When NiS (Fm-3m) is calculated with DFT (LDA), the volume is 12 A^3/atom. Measurements on NiS (R3m) find a volume of 14.02 Å³/atom (diffraction). We ran DFT (PBEsol) on Zn2Cd2SeS3 (P1) and found that its volume is 22 A^3/atom. We ran PET-OMAD-S (machine-learned potential) on WN (Pm-3m) and found that its volume is 11 A^3/atom. Experiment gives WN (P-6m2) a volume of 10.23 Å³/atom (diffraction). We ran DFT (r2SCAN) on ordered Hg0.6Zn0.4Se (Imm2) and found that its volume is 27 A^3/atom.